monoclinic BaSnS₂ [P2₁/c, No. 14]; r²SCAN+rVV10; mean atomic volume: 29 Å³/atom; vs experiment: volume = 28.57 Å³/atom (diffraction)
UNi3Al2 [P6/mmm], no spin; DFT (r2SCAN); mean atomic volume: 14 Å³/atom
triclinic Au₂TcCl₆ [P1̄, No. 2]; r²SCAN+rVV10; mean atomic volume: 24 Å³/atom
Rh2MnSi [Pnma]; DFT (r2SCAN); mean atomic volume: 14 Å³/atom